Calculated properties

Y$_{5}$TiN$_{6}$ [C2/m], O substituting for N (O$_{\mathrm{N}}$) (site 1 of 2), 1 in 18 by r2SCAN+D3(BJ) (remark: doubtful: it includes the strain energy of another functional's geometry) => ΔE$_{sub}$ -2.78 eV
ordered Mg$_{0.5}$Cd$_{0.5}$Te [Pmn2$_{1}$], (110) face, 11.9 Å film by MS2 => ionisation energy 5.72 eV
CuHg$_{2}$InS$_{4}$ [Pmn2$_{1}$], Zn substituting for Cu (Zn$_{\mathrm{Cu}}$), 1 in 4 by PET-OMat-S (machine-learned potential) => ΔE$_{sub}$ -0.70 eV
ZrNbW$_{4}$ [F-43m], Hf substituting for W (Hf$_{\mathrm{W}}$), 1 in 16 by r2SCAN => a-axis length 7.580 angstrom, average bond length at the dopant site (6 nearest neighbors) 2.736 angstrom, atomic volume change ΔΩ/Ω$_{0}$ 1.059 %
Zr$_{5}$Sb$_{3}$Se [P6$_{3}$/mcm], neutral Zr vacancy (V$_{\mathrm{Zr}}$) (5-fold site), 36-atom cell by HSE06 => DOS near E$_{F}$ (about ±0.4 eV) 0.479 states/eV per atom
NbCu2Zn3 [P4/mmm] by r2SCAN => mean atomic volume 13.6 Å^3/atom
Sc$_{2}$InSe [P6$_{3}$/mmc], (11-20) face, 9.1 Å film by r2SCAN+SOC => DOS near E$_{F}$ (about ±0.2 eV) 0.729 states/eV per atom
NiCuTe [F-43m], (110) face, 10.2 Å film by HSE06 => DOS near E$_{F}$ (about ±0.2 eV) 0.330 states/eV per atom
Cs$_{2}$AuMnBr$_{6}$ [I4/mmm], neutral Cs interstitial (Cs$_{\mathrm{i}}$), 30-atom cell by PBEsol => calculated energy separation between the highest filled and lowest empty states 0.000 eV
ScHfIrCo [F-43m], (110) surface, 9.0 Å film by LDA (remark: doubtful: it includes the strain energy of another functional's geometry) => surface energy γ 2.15 J m-2
scandium(III) telluride [C2/m] by r2SCAN => mean atomic volume 30.3 Å^3/atom [lab value: Sc2Te3 (Fddd): volume = 29.41 Å³/atom (298 K, diffraction)]
yttrium oxytelluride [I4/mmm] by DD-RSH-CAM => calculated largest gap near E$_{F}$ 1.948 eV, calculated energy separation between the highest filled and lowest empty states 1.948 eV